A neutral native Ag interstitial (Ag_i) in AgSnBi (space group #166) (pure-element reservoirs, 24-atom supercell) was studied in PET-MAD-S 1.6 (machine-learned potential), where its E_form equals 0.26 eV.
a (0 1 0)-oriented CoTiRhSe4 surface (space group #8) (d_slab = 3.5 Å) was studied in DFT (r2SCAN), where its valence band maximum below the vacuum level equals 5.38 eV.
Neutral antisite Pd on the Ge sublattice (PdGe) in BaPd2Ge (space group #194) (pure-element reservoirs, 32-atom supercell) was studied in hybrid DFT (HSE06) (remark: doubtful: it includes the strain energy of another functional's geometry), where its E_form equals 0.83 eV.
V2Pt9Zn (space group P4/mmm) was studied in r2SCAN+D3(BJ)-ATM, where its electronic density of states near the Fermi level (within about 0.4 eV) equals 0.770 states/eV per atom, its spin polarisation near the Fermi level equals 37.88 % and its largest single-site spin moment (m_max) equals 1.327 μ_B.
KAuO2 (space group #63) was studied in hybrid DFT (HSE06), where its atomic volume equals 19.7 Å³ per atom. In the lab, KAuO2 (Pmmm) shows a volume of 15.75 Å³/atom (diffraction).
Within DFT (PBEsol), a Zn atom occupying a Cu lattice site (ZnCu) (4-fold site) in SrCu7O12 (space group #204) (1 of 14 replaced) is found to have an electronic density of states near the Fermi level (within about 0.4 eV) of 0.568 states/eV per atom.
a (1 0 0)-oriented K3F2Br surface (space group #71) (d_slab = 4.3 Å) was studied in WC, where its surface formation energy equals 0.30 J/m2.
NbPtPd4 (space group #65) was studied in DFT (PBEsol), where its electronic density of states near the Fermi level (within about 0.4 eV) equals 0.706 states/eV per atom, its VRH shear modulus G equals 89.38 GPa, its VRH Young's modulus equals 236.5 GPa, its ν_VRH equals 0.323, its longitudinal sound speed in the polycrystalline material equals 5.088 km s⁻¹ and its transverse elastic wave velocity in the polycrystal equals 2.602 km s⁻¹.
A Mn atom occupying a Cu lattice site (MnCu) (next to 1 Al and 7 Zn) in Cu6Zn5Al (space group #12) (1 of 18 replaced) was studied in DFT (r2SCAN), where its electronic density of states near the Fermi level (within about 0.4 eV) equals 0.228 states/eV per atom, its spin polarisation near the Fermi level equals -3.95 %, its total spin moment per cell equals 4.021 μ_B and its largest single-site spin moment (m_max) equals 3.874 μ_B.
a (11-20)-oriented CaY2Te3 surface (space group #164) (d_slab = 10.9 Å) was studied in DFT (r2SCAN), where its surface formation energy equals 0.75 J/m2.
Within DFT (r2SCAN), an Al atom occupying a Si lattice site (AlSi) (site 7 of 8) in ordered Hf0.375Ti0.625Si (space group #6) (6.25% Al doping) is found to have an electronic density of states near the Fermi level (within about 0.4 eV) of 0.364 states/eV per atom.
Fr2WOCl5 (space group I4mm) was studied in DFT (PBEsol), where its atomic volume equals 30.0 Å³ per atom.
A (001) film of ScGe (about 10 Å thick) was studied in hybrid DFT (HSE06), where its calculated band gap equals 0.00 eV.
Within rVV10, a Cl atom occupying a S lattice site (ClS) (site 1 of 4) in TaSn3S8 (space group #10) (1 of 16 replaced) is found to have an electronic density of states near the Fermi level (within about 0.4 eV) of 0.318 states/eV per atom.
Within DFT (PBEsol), a (0 1 0)-oriented Y6CSe5 surface (space group #12) (d_slab = 11.9 Å) is found to have an E_vac − EF of 3.00 eV.
a (0 1 0)-oriented CdHg2Se3 surface (space group #9) (d_slab = 19.5 Å) was studied in hybrid DFT (HSE06) (remark: doubtful: it includes the strain energy of another functional's geometry), where its surface formation energy equals 0.22 J/m2.
a (0 0 1)-oriented TaPd3 surface (space group #11) (d_slab = 9.0 Å) was studied in DFT (LDA), where its calculated band gap equals 0.00 eV.
a (1 0 0)-oriented Co3Pd surface (space group #139) (d_slab = 7.2 Å) was studied in HISS (remark: doubtful: it includes the strain energy of another functional's geometry), where its surface formation energy equals 1.19 J/m2.
Within EAM (force field), a (11-20)-oriented PdNiCu2 surface (space group #166) (d_slab = 5.2 Å) is found to have a surface formation energy of 1.75 J/m2.
Within DFT (r2SCAN), a (1 0 0)-oriented BaCuBiAs surface (space group #129) (d_slab = 10.9 Å) is found to have an electronic density of states near the Fermi level (within about 0.2 eV) of 0.648 states/eV per atom.
Within optB86b-vdW, a neutral Sb interstitial in In7AsSb6 (space group I-4m2) (28-atom cell, from the pure elements) (remark: doubtful: it includes the strain energy of another functional's geometry) is found to have an E_form of 1.90 eV.
Within DFT (r2SCAN), a neutral In-site vacancy (VIn) in FrTl2In (space group #11) (supercell of 32 atoms) is found to have an electronic density of states near the Fermi level (within about 0.4 eV) of 0.467 states/eV per atom.
Within optB86b-vdW, a Pb atom occupying a Ge lattice site (PbGe) in half-Heusler TiPtGe (1 of 8 replaced) is found to have a calculated widest band gap in the vicinity of the Fermi level of 0.856 eV and a calculated energy gap between occupied and unoccupied states of 0.856 eV.
Within DFT (PBEsol), a sheet of W2S3Se (space group Pc) (2 layers) (remark: doubtful) is found to have an electron affinity (EA) of 3.54 eV.